With r²SCAN, we obtain for barium copper germanide (BaCu2Ge2) in P4/nmm, No. 129 an atomic volume of 20.0 Å^3/atom.

With r2SCAN+rVV10, we obtain for zirconium nickel phosphide (ZrNi4P2) in P4_2/mnm, No. 136 an atomic volume of 11.9 Å^3/atom.

Calculations on scandium uranium hafnium nitride (ScUHf2N4) in R3m, No. 160 with r²SCAN yield an atomic volume of 12.3 Å^3/atom.

With GGA-PBE, we obtain for Y2Co7 in R-3m an atomic volume of 14.3 Å^3/atom.

Calculations on Li2ZnSiS4 in I-4, No. 82 with r2SCANh yield an atomic volume of 19.3 Å^3/atom.

Calculations on LiMn4AsTe3 in Pmmn with r2SCAN+rVV10 yield an atomic volume of 25.6 Å^3/atom.

With r²SCAN, we obtain for scandium cobalt zinc carbide (Sc3Co2ZnC3) in Cccm, No. 66 an atomic volume of 13.4 Å^3/atom.

Calculations on RbMnP in P4/nmm with r2SCAN+rVV10 yield an atomic volume of 24.1 Å^3/atom.

With HSEsol, we obtain for barium calcium arsenide (Ba3CaAs3) in R3c, No. 161 (spin-restricted) an atomic volume of 31.8 Å^3/atom.

With r²SCAN, we obtain for the Gd-Au compound Gd2Au in Pnma, No. 62 an atomic volume of 27.2 Å^3/atom.

Calculations on Pb2V5O8(PO4)3 in P1, No. 1 with r2SCAN+U yield an atomic volume of 12.4 Å^3/atom.

With HSE06, we obtain for sodium lutetium cadmium telluride (NaLuCdTe3) in R3m, No. 160 an atomic volume of 32.5 Å^3/atom.

With r2SCAN+rVV10, we obtain for Cr2CBr2 in P-3m1, No. 164 an atomic volume of 16.3 Å^3/atom.

With r²SCAN, we obtain for lithium chromium nitride (Li3CrN2) in Ibam, No. 72 an atomic volume of 9.2 Å^3/atom.

Calculations on sodium cadmium aluminum sulfide (NaCd2AlS4) in I-4, No. 82 with HSEsol yield an atomic volume of 23.5 Å^3/atom.

Experiment gives Hg0.5Cd0.5O (C2/m) a volume of 15.04 Å³/atom (diffraction). Calculations on ordered Hg0.5Cd0.5O in C2/m, No. 12 with r2SCANh yield an atomic volume of 16.0 Å^3/atom.

Calculations on V4BeGeC2 in P-6m2, No. 187 with r²SCAN yield an atomic volume of 11.2 Å^3/atom.

Calculations on LaNd3Ge2S2 in I4/mmm with r2SCAN+rVV10 yield an atomic volume of 26.3 Å^3/atom.

In experiments on Rb2S (Fm-3m), the volume is 37.31 Å³/atom (diffraction). Calculations on antifluorite Rb2S in Fm-3m, No. 225 with r2SCAN+rVV10 yield an atomic volume of 38.1 Å^3/atom.

With r²SCAN, we obtain for YbPtIn2 in Cmcm an atomic volume of 22.3 Å^3/atom.

Calculations on Zr3Cu4Si4 in Immm with r²SCAN yield an atomic volume of 14.8 Å^3/atom.

Calculations on cesium strontium fluoride (Cs3SrF5) in Amm2, No. 38 with r²SCAN yield an atomic volume of 25.4 Å^3/atom.

Calculations on Nb4Co8Al3Si in Pm-3m with r²SCAN yield an atomic volume of 12.9 Å^3/atom.

Measurements on Ca3(PO4)2 (R-3m) find a volume of 11.42 Å³/atom (diffraction). With r2SCANh, we obtain for Ca3(PO4)2 in R-3m an atomic volume of 11.3 Å^3/atom.

With r2SCAN+U, we obtain for bismuth manganese oxide (Bi2MnO6) in P4_2/mnm, No. 136 an atomic volume of 13.0 Å^3/atom.

Calculations on FeSbO4 in Cm, No. 8 with PBE+U yield an atomic volume of 11.6 Å^3/atom.

As measured, KFeO2 (Pbca) has a volume of 15.55 Å³/atom (diffraction). With r2SCAN+rVV10, we obtain for potassium iron oxide (KFeO2) in I-42d, No. 122 an atomic volume of 15.3 Å^3/atom.

Calculations on lithium barium copper selenide (Li3BaCuSe3) in Pmma, No. 51 with r2SCAN+rVV10 yield an atomic volume of 20.2 Å^3/atom.

With r²SCAN, we obtain for the Na-Mg-Bi compound NaMgBi in P4/nmm, No. 129 an atomic volume of 28.9 Å^3/atom.

Calculations on the Li-Ni-Cu compound Li2Ni3Cu3 in R32, No. 155 with r²SCAN yield an atomic volume of 11.1 Å^3/atom.

With r²SCAN, we obtain for HfTiO4 in P2/c an atomic volume of 12.7 Å^3/atom.

With GGA-PBEsol, we obtain for Zn5Te4S in I-4m2 an atomic volume of 26.0 Å^3/atom.